Computed values

formula & space group & system & functional & remark & result & expt. \\
\hline
W$_{2}$MoSe$_{6}$ & - & 2D form, cell parameters taken from W$_{2}$MoS$_{6}$ & GLLB-SC & - & calculated smallest valence-to-conduction band gap at the same k-point 2.389 eV & - \\
orthorhombic BaNi$_{2}$B$_{2}$O$_{7}$ & No. 63 & - & r²SCAN & - & maximum atom-resolved spin moment 1.860 μB & - \\
WHfSTe$_{3}$ & - & 2D form & PBEsol & - & average distance from each atom to its closest neighbor 2.593 Å; vertical distance between the top and bottom atoms 3.840 Å; a-axis lattice constant 3.487 Å; unit cell dimension b 6.239 Å; mean bond length between the Hf site and its 6 nearest neighbours 2.746 Å & - \\
PbZrBr$_{6}$ & - & 2D form, biaxial in-plane strain ε = -1.5% & LDA & - & ionization energy 6.9 eV & - \\
tetragonal ordered BaTi$_{0.5}$Zr$_{0.5}$O$_{3}$ & No. 123 & at a pressure of 3 GPa & HSE03 & - & calculated E$_{gap}$ 3.0 eV & BaTi0.5Zr0.5O3 (alloy, Pm-3m) at ambient pressure: band gap = 3.3 eV (diffuse reflectance) \\
MgZn2O3 & P63mc & - & SevenNet-l3i5 (machine-learned potential) & - & E$_{f}$ -1.8 eV atom⁻¹ & - \\
orthorhombic TiVGe$_{2}$ & No. 47 & at a pressure of 4.5 GPa & PBE & - & average DOS within approximately ±0.2 eV of the Fermi level 0.726 states/eV per atom & - \\
rhombohedral TiSi$_{3}$O$_{8}$ & No. 160 & uniaxial strain ε = -1.5% along [1-100] & PBEsol & - & a-axis lattice constant 5.329 Å; unit-cell parameter c 27.04 Å; calculated density 1.928 g/cc; average distance from each atom to its closest neighbor 1.628 Å; minimum first-shell distance around Ti 1.764 Å; maximum distance from Ti to its first-shell neighbors 1.814 Å & - \\
rhombohedral ordered Cd$_{0.5}$Zn$_{0.5}$Se$_{0.5}$Te$_{0.5}$ & No. 160 & (10-10)-plane biaxial strain: -1.2% & r²SCAN & - & calculated smallest valence-to-conduction band gap at the same k-point 0.373 eV & - \\
hexagonal Ru$_{2}$Co$_{3}$Al$_{5}$ & No. 187 & - & LDA & - & net magnetization 0.1 μ_B/atom & - \\
rhombohedral CrNbC$_{2}$ & No. 166 & - & PBE & - & volume 10 Å³ per atom & - \\
monoclinic In$_{2}$GeSiO$_{7}$ & No. 8 & - & SCAN & doubtful & hole eff. mass (directional harmonic avg.) 1.828 m0 & - \\